Benchmark for CsAg5Se3 (P42/mnm)

Volume
- calculated, HSE06: 25.42 Å³/atom
- expt.: 24.30 Å³/atom (diffraction)